Computed values

In3AlP4 in Cm, No. 8 by PBEsol => mass per unit volume 4.277 g/cm3, average nearest-neighbour interatomic distance 2.454 Å, a 15.12 Å, lattice parameter b 4.075 Å, cell parameter along the c axis 7.050 Å, angle between the a and c axes of the conventional cell 117.7 degrees
TiZn2 in P63/mmc by PBE (remark: doubtful) => mass per unit volume 6.502 g/cm3
BiSbSeTe2 in C2/m, No. 12, C2/m ordering, 67% unlike pairs by PBE+D3(BJ) => mass per unit volume 7.219 g/cm3, average nearest-neighbour interatomic distance 2.997 Å, a 19.79 Å, lattice parameter b 4.237 Å, cell parameter along the c axis 7.353 Å, angle between the a and c axes of the conventional cell 97.04 degrees
TlScTe2 in P4/mmm, No. 123 by PBEsol => mass per unit volume 7.949 g/cm3, average nearest-neighbour interatomic distance 3.247 Å, a 5.269 Å, cell parameter along the c axis 3.796 Å, mean Sc-site bond distance (CN = 10) 3.343 Å
low quartz (SiO2) by PBEsol => mass per unit volume 2.578 g/cm3, average nearest-neighbour interatomic distance 1.621 Å, a 4.958 Å, cell parameter along the c axis 5.452 Å, mean Si-site bond distance (CN = 4) 1.623 Å [experiment: density = 2.651 g/cm³ (β-quartz (low-temperature, trigonal), single crystal, 293 K), a = 4.9, c = 5.397 Å (α-quartz, single crystal)]
VW3 in Cmmm, No. 65 by PBEsol => mass per unit volume 16.60 g/cm3, average nearest-neighbour interatomic distance 2.650 Å, a 3.113 Å, lattice parameter b 4.438 Å, cell parameter along the c axis 8.723 Å, average distance from the W site to its first coordination shell 2.839 Å
Ba4Bi2O in I4/mmm, No. 139 by PBEsol => mass per unit volume 6.361 g/cm3, average nearest-neighbour interatomic distance 3.029 Å, a 5.290 Å, cell parameter along the c axis 18.34 Å, mean Bi-site bond distance (CN = 9) 3.703 Å [experiment: a = 5.266 Å (single crystal, 298 K, single-crystal X-ray diffraction)]
Sn5Zn3S7Se in P3m1, No. 156 by PBE => mass per unit volume 3.826 g/cm3, average nearest-neighbour interatomic distance 2.528 Å, a 3.872 Å, cell parameter along the c axis 36.55 Å, mean Sn-site bond distance (CN = 4) 2.972 Å
ScInO3 in R3c by PBE => mass per unit volume 5.508 g/cm3, average nearest-neighbour interatomic distance 2.091 Å, a 5.452 Å, cell parameter along the c axis 14.60 Å, mean In-site bond distance (CN = 6) 2.221 Å
Sr2CdTeS6 in I4/m, No. 87 by PBEsol => mass per unit volume 4.172 g/cm3, average nearest-neighbour interatomic distance 2.617 Å, a 6.624 Å, cell parameter along the c axis 11.02 Å, mean Te-site bond distance (CN = 6) 2.619 Å
VMoSi4 in C2/m, No. 12 by r2SCAN => mass per unit volume 5.523 g/cm3, average nearest-neighbour interatomic distance 2.561 Å, a 8.407 Å, lattice parameter b 3.168 Å, cell parameter along the c axis 6.315 Å, angle between the a and c axes of the conventional cell 112.0 degrees
In3AlO6 in Cm, No. 8 by PBE => mass per unit volume 6.091 g/cm3, average nearest-neighbour interatomic distance 2.010 Å, a 12.24 Å, lattice parameter b 3.253 Å, cell parameter along the c axis 6.628 Å, angle between the a and c axes of the conventional cell 105.1 degrees
CoCu in R-3m, No. 166, at 10 gigapascals by PBEsol => mass per unit volume 9.800 g/cm3, average nearest-neighbour interatomic distance 2.425 Å, shortest interatomic distance involving Cu 2.425 Å
In2Sb2Se3Te3 in Cm by PBE+D3(BJ) => mass per unit volume 6.398 g/cm3, average nearest-neighbour interatomic distance 2.830 Å, a 19.00 Å, lattice parameter b 4.176 Å, cell parameter along the c axis 7.199 Å, angle between the a and c axes of the conventional cell 96.71 degrees
Ba2ScTaS6 in R-3, No. 148 by PBE => mass per unit volume 4.735 g/cm3, average nearest-neighbour interatomic distance 2.605 Å, a 7.058 Å, cell parameter along the c axis 16.90 Å, mean Sc-site bond distance (CN = 6) 2.555 Å
rock-salt ScN, -1.2% [110] uniaxial strain by PBEsol => mass per unit volume 4.431 g/cm3, average nearest-neighbour interatomic distance 2.222 Å, distance from scandium to the closest atom in its first coordination shell 2.222 Å, longest Sc bond length in the first coordination shell 2.238 Å, ⟨ε⊥⟩ 0.230 % [experiment: unstrained ScN (cubic, Fm-3m): density = 4.21 g/cm³ (theoretical (fully dense) density)]
Sc2Fe2N3Cl3 in P-6m2 by PBE (remark: not the ground state) => mass per unit volume 3.645 g/cm3, average nearest-neighbour interatomic distance 2.179 Å, a 3.563 Å, cell parameter along the c axis 14.50 Å, average distance from the Fe site to its first coordination shell 2.031 Å
ScCd2 in Fd-3m, No. 227 by r2SCAN => mass per unit volume 6.843 g/cm3, average nearest-neighbour interatomic distance 3.014 Å, a 8.061 Å, mean Cd-site bond distance (CN = 6) 2.850 Å
Zr3Se5Te in P3m1, No. 156 by r²SCAN+D3(BJ) => mass per unit volume 5.569 g/cm3, average nearest-neighbour interatomic distance 2.712 Å, a 3.814 Å, mean Zr-site bond distance (CN = 6) 2.725 Å
MgPb in C2/m, No. 12 by PBEsol => mass per unit volume 7.563 g/cm3, average nearest-neighbour interatomic distance 3.122 Å, a 11.32 Å, lattice parameter b 3.438 Å, cell parameter along the c axis 5.398 Å, angle between the a and c axes of the conventional cell 104.5 degrees
ZnS in P42/mnm, No. 136 by PBEsol => mass per unit volume 3.991 g/cm3, average nearest-neighbour interatomic distance 2.296 Å, a 6.523 Å, cell parameter along the c axis 3.812 Å, mean S-site bond distance (CN = 4) 2.327 Å [experiment: ZnS (phase not stated): density = 4.09 g/cm³ (Irtran 2)]
InB7N8 in P-6m2, No. 187 by PBE+D3(BJ) => mass per unit volume 2.917 g/cm3, average nearest-neighbour interatomic distance 1.588 Å, a 2.751 Å, cell parameter along the c axis 26.29 Å, mean In-site bond distance (CN = 3) 1.588 Å
fluorite IrO2 in Fm-3m, No. 225 by PBE => mass per unit volume 12.20 g/cm3, average nearest-neighbour interatomic distance 2.148 Å, a 4.961 Å, mean Ir-site bond distance (CN = 8) 2.148 Å [experiment: IrO2 (P42/mnm): density = 11.7 g/cm³]
Cs2AgSbBr6 in P4/mmm, No. 123 by PBEsol => mass per unit volume 4.689 g/cm3, average nearest-neighbour interatomic distance 2.942 Å, a 5.524 Å, cell parameter along the c axis 11.31 Å, mean Sb-site bond distance (CN = 6) 2.761 Å
NiO in P4/nmm by rev-vdW-DF2 => mass per unit volume 5.982 g/cm3, average nearest-neighbour interatomic distance 1.902 Å, a 3.718 Å, cell parameter along the c axis 2.999 Å, mean Ni-site bond distance (CN = 4) 1.902 Å [experiment: NiO (Fm-3m): density = 6.8 g/cm³ (crystallised)]
Fe6SnGeC2 in P4/mmm by PBEsol => mass per unit volume 8.739 g/cm3, average nearest-neighbour interatomic distance 2.018 Å, a 3.738 Å, cell parameter along the c axis 7.484 Å, mean Fe-site bond distance (CN = 2) 1.871 Å
MgCdZn2O4 in Pm, No. 6 by PBE => mass per unit volume 4.070 g/cm3, average nearest-neighbour interatomic distance 1.957 Å, a 5.250 Å, lattice parameter b 3.226 Å, cell parameter along the c axis 8.135 Å, angle between the a and c axes of the conventional cell 101.1 degrees
Ga3Al3N2As4 in P3m1, No. 156 by PBEsol => mass per unit volume 4.626 g/cm3, average nearest-neighbour interatomic distance 2.190 Å, a 3.721 Å, cell parameter along the c axis 18.50 Å, average distance from the Ga site to its first coordination shell 2.259 Å
In2GaAlP4 in Pmm2, No. 25 by PBE => mass per unit volume 3.980 g/cm3, average nearest-neighbour interatomic distance 2.444 Å, a 4.042 Å, lattice parameter b 8.087 Å, cell parameter along the c axis 5.746 Å, mean P-site bond distance (CN = 4) 2.482 Å
YGa3N4 in Cmmm, No. 65 by PBE => mass per unit volume 6.616 g/cm3, average nearest-neighbour interatomic distance 2.147 Å, a 6.335 Å, lattice parameter b 8.717 Å, cell parameter along the c axis 3.219 Å, mean Ga-site bond distance (CN = 6) 2.204 Å
SbScAl2O6 in R3 by PBEsol => mass per unit volume 5.112 g/cm3, average nearest-neighbour interatomic distance 1.943 Å, a 5.201 Å, cell parameter along the c axis 13.17 Å, mean Sb-site bond distance (CN = 6) 2.287 Å
TiNbMo2 in P2/m by PBEsol => mass per unit volume 8.705 g/cm3, average nearest-neighbour interatomic distance 2.701 Å, a 2.797 Å, lattice parameter b 4.378 Å, cell parameter along the c axis 5.252 Å, angle between the a and c axes of the conventional cell 99.26 degrees